First-principles data

1. C10H2CuF12O4 (space group P-1), at 1 GPa: optB86b-vdW+U+SOC magnetic moment 0.03 μ_B/atom
2. SrNiMnGe<sub>2</sub> (space group I-4m2), on the lattice of SrPdMnGe2: PBEsol magnetic moment 0.59 μ_B/atom
3. Mn3NbFe2 (space group P4/mmm): r2SCAN+rVV10 magnetic moment 2.27 μ_B/atom
4. V<sub>5</sub>Te<sub>4</sub> (space group I4/m), at 1.5 GPa: PBEsol magnetic moment 0.04 μ_B/atom
5. Fe3Co (space group Immm), +4.5% biaxial strain in the (010) plane: r2SCAN magnetic moment 2.54 μ_B/atom [lab value: unstrained Fe0.75Co0.25 (alloy, Im-3m): saturation moment per atom 2.45 μB (magnetization)]
6. CsCl-type cobalt monosilicide, -0.8% uniaxial strain along [001]: rSCAN magnetic moment 0.46 μ_B/atom
7. cubic perovskite potassium manganese trichloride, at 1 GPa: PBEsol magnetic moment 0.00 μ_B/atom
8. Co<sub>2</sub>Pd<sub>2</sub>Ni<sub>3</sub> (space group R3m): BEEF-vdW magnetic moment 0.84 μ_B/atom
9. Fe2NiPdTe8 (space group C2/m): GAM magnetic moment 0.21 μ_B/atom
10. TiMn<sub>2</sub>Fe<sub>5</sub> (space group I4/mmm), at 5 GPa: PBEsol (remark: doubtful) magnetic moment 0.51 μ_B/atom
11. PbMn<sub>2</sub>F<sub>6</sub> (space group P-31m): HLE17 magnetic moment 1.11 μ_B/atom
12. CoPtPd<sub>2</sub> (space group I-4m2): HSE06 magnetic moment 0.80 μ_B/atom